First-principles data

At the PBE+D3(BJ) level, TaSnSe4 (P-3m1, trigonal) shows a D(E) averaged from about 0.2 eV below to about 0.2 eV above E_F of 0.338 states/eV per atom.
At the DFT (LDA) level, AgTe (F-43m) shows a D(E) averaged from about 0.2 eV below to about 0.2 eV above E_F of 0.865 states/eV per atom and a ⟨v_F⟩ of 5.619 10⁵ m/s.
According to DFT-PBE, PdF2 (P42/mnm) (on the lattice of NiF2) (remark: doubtful: the cells may be in different spin or electronic states, so their differences needn't come from the stated change) has a D(E) averaged from about 0.2 eV below to about 0.2 eV above E_F of 0.665 states/eV per atom.
At the revPBE level, PtNiSi2 (Pmn21) (+1.6% biaxial strain in the (100) plane, other dimensions held) shows a D(E) averaged from about 0.2 eV below to about 0.2 eV above E_F of 0.322 states/eV per atom.
According to DFT-PBE, TaNb3V2C3 (Cm) has a D(E) averaged from about 0.2 eV below to about 0.2 eV above E_F of 0.402 states/eV per atom.
According to RPBE, W3Ag (P2/m, monoclinic) has a D(E) averaged from about 0.2 eV below to about 0.2 eV above E_F of 0.665 states/eV per atom and a ⟨v_F⟩ of 3.678 10⁵ m/s.
According to DFT-r2SCAN, TaMoS2Se2 (P-6m2, hexagonal) has a D(E) averaged from about 0.2 eV below to about 0.2 eV above E_F of 0.466 states/eV per atom.
According to MS2, Hf2NbMoC4 (R3m) has a D(E) averaged from about 0.2 eV below to about 0.2 eV above E_F of 0.312 states/eV per atom.
At the WC level, Pt2CuIn (P4/mmm, tetragonal) shows a D(E) averaged from about 0.2 eV below to about 0.2 eV above E_F of 0.266 states/eV per atom and a ⟨v_F⟩ of 6.227 10⁵ m/s.
At the DFT-PBE level, Co3NiSi4 (R3, rhombohedral) shows a D(E) averaged from about 0.2 eV below to about 0.2 eV above E_F of 0.402 states/eV per atom.
According to DFT-PBEsol, TaVRu2 (P4/mmm, tetragonal) has a D(E) averaged from about 0.2 eV below to about 0.2 eV above E_F of 0.960 states/eV per atom and a ⟨v_F⟩ of 3.525 10⁵ m/s.
Measurements on Ni3Fe (Pm-3m) find an ordered moment of 2.97 μB (for Fe, neutron diffraction). According to DFT-PBE, L12 Ni3Fe has a D(E) averaged from about 0.2 eV below to about 0.2 eV above E_F of 0.727 states/eV per atom, a ⟨v_F⟩ of 3.348 10⁵ m/s, an electron spin polarization in an energy window around E_F of -59.64 % and a largest atomic spin magnetic moment of 2.939 μB.
At the DFT (LDA) level, PbSbO3 (Pm-3m, cubic) shows a D(E) averaged from about 0.2 eV below to about 0.2 eV above E_F of 0.152 states/eV per atom.
At the DFT-PBE level, Cd3BiNAs2 (P-6m2, hexagonal) (at 3 GPa) shows a D(E) averaged from about 0.2 eV below to about 0.2 eV above E_F of 0.258 states/eV per atom.
At the DFT-PBEsol level, Co2YSi2 (I4/mmm) shows a D(E) averaged from about 0.2 eV below to about 0.2 eV above E_F of 0.583 states/eV per atom.
At the rSCAN level, ReWS4 (Pm, monoclinic) shows a D(E) averaged from about 0.2 eV below to about 0.2 eV above E_F of 0.436 states/eV per atom.
According to DFT (LDA), Pt2AgCu3 (Pm, monoclinic) has a D(E) averaged from about 0.2 eV below to about 0.2 eV above E_F of 0.357 states/eV per atom.
According to PBE+D3(BJ), SbVS4 (P-6m2, hexagonal) has a D(E) averaged from about 0.2 eV below to about 0.2 eV above E_F of 0.530 states/eV per atom, an electron spin polarization in an energy window around E_F of -29.04 % and a largest atomic spin magnetic moment of 0.784 μB.
According to DFT-r2SCAN, AgTe2Se (I4/mmm, tetragonal) (-1.5% uniaxial strain along [001]) (remark: doubtful) has a D(E) averaged from about 0.2 eV below to about 0.2 eV above E_F of 0.504 states/eV per atom and a strain energy per atom of 1.486 meV per atom.
At the r²SCAN+rVV10 level, TmFe2In (Fm-3m, cubic) shows a D(E) averaged from about 0.2 eV below to about 0.2 eV above E_F of 2.340 states/eV per atom, a ⟨v_F⟩ of 1.285 10⁵ m/s, an electron spin polarization in an energy window around E_F of -78.70 % and a largest atomic spin magnetic moment of 2.949 μB.
According to DFT-r2SCAN, Nb3WMo3 (R3m) (+3% biaxial strain in the (0001) plane, other dimensions held) has a D(E) averaged from about 0.2 eV below to about 0.2 eV above E_F of 0.773 states/eV per atom, a strain energy per atom of 40.24 meV per atom and a half-trace of the in-plane stress tensor (compression negative) of 12.14 GPa.
At the vdW-DF-cx level, NiCl2 (Fm-3m) (remark: doubtful) shows a D(E) averaged from about 0.2 eV below to about 0.2 eV above E_F of 0.773 states/eV per atom and an electron spin polarization in an energy window around E_F of -98.97 %.
According to WC, cubic BaPbO3 (Pm-3m) (remark: doubtful) has a D(E) averaged from about 0.2 eV below to about 0.2 eV above E_F of 0.117 states/eV per atom.
According to r²SCAN+rVV10, Cr4NbN5 (Immm, orthorhombic) has a D(E) averaged from about 0.2 eV below to about 0.2 eV above E_F of 0.197 states/eV per atom, an electron spin polarization in an energy window around E_F of -16.72 % and a largest atomic spin magnetic moment of 2.770 μB.